compound, space group, theory, result, expt.
Na6GaF12, #148, DFT-HSE06, sizes of the largest moments within atomic spheres (F) 0.49 μB, -
Rb2MnF5, #123, DFT-HSE06, sizes of the largest moments within atomic spheres (Mn) 3.29 μB, "ordered moment = 3.3 μB (for Mn, neutron powder diffraction)"
Sr2ScMoO6, #2, DFT-HSE06, sizes of the largest moments within atomic spheres (Mo) 0.49 μB, -
LaCuTa2O7Br, #123, DFT-HSE06, sizes of the largest moments within atomic spheres (Cu) 0.70 μB, -
Ca2Y3Si3O13, P63/m, DFT-HSE06, sizes of the largest moments within atomic spheres (O) 0.84 μB, -
C28H26CuN4O6, #2, DFT-HSE06, sizes of the largest moments within atomic spheres (Cu) 0.71 μB, -
Sr2MgReN4, #11, DFT-HSE06, sizes of the largest moments within atomic spheres (Re) 0.28 μB, -
C8H5NiS5, #4, DFT-HSE06, sizes of the largest moments within atomic spheres (Ni) 0.53 μB, -
AcVO3, #74, DFT-HSE06, sizes of the largest moments within atomic spheres (V) 1.51 μB, -
U2ClF6, #12, DFT-HSE06, sizes of the largest moments within atomic spheres (U) 2.12 μB, -
LiBiMnCl6, #163, DFT-HSE06, sizes of the largest moments within atomic spheres (Mn) 4.50 μB, -
Co2Ti3W(PO4)6, #146, DFT-HSE06, sizes of the largest moments within atomic spheres (Co) 2.70 μB; sizes of the largest moments within atomic spheres (W) 1.35 μB; sizes of the largest moments within atomic spheres (Ti) 0.67 μB, -
C8H8Cu3Na2O16, #2, DFT-HSE06, sizes of the largest moments within atomic spheres (Cu) 0.77 μB, -
SrLaVO4, Cc, DFT-HSE06, sizes of the largest moments within atomic spheres (V) 1.44 μB, -
C6HN2OS4, #43, DFT-HSE06, sizes of the largest moments within atomic spheres (N) 0.13 μB, -
ZnMnSnO4, P4122, DFT-HSE06, sizes of the largest moments within atomic spheres (Mn) 4.19 μB, -